Computed values

[rev-vdW-DF2] Rb3Ti3O(PO4)3(P2O7) in Pca2_1, orthorhombic: formation energy = -2.6 eV/atom
[revPBE+D3] CsYCdSe3 in Cmcm, orthorhombic: formation energy = -1.4 eV/atom
[AM05] SiB6 in Pm-3m, cubic: formation energy = 0.5 eV/atom; vs observed: SiB6 (phase not stated): formation enthalpy = -122 kJ/mol
[MACE-MPA-0 (a learned potential that was trained on PBE), at its own relaxed structure and not DFT's] Ti2Ga in P6_3/mmc, hexagonal: formation energy = -0.4 eV/atom; vs observed: formation enthalpy = -117 kJ/mol (powder, 298 K, direct synthesis calorimetry)
[BEEF-vdW] α-GeTe in R3m: formation energy = -0.1 eV/atom; vs observed: formation enthalpy = -7.8 kcal/mol (298 K)
[r2SCANh] orthorhombic LaInO3: formation energy = -2.8 eV/atom
[PBE+D3] NaIn(TeO3)2 in Pbca, orthorhombic: formation energy = -1.4 eV/atom
[revPBE+D3] chiolite Na5Al3F14: formation energy = -3.2 eV/atom; vs observed: formation enthalpy = -7581.4 kJ/mol, or -3.5716 eV/atom (chiolite, single crystal, 298.15 K, solid-electrolyte emf)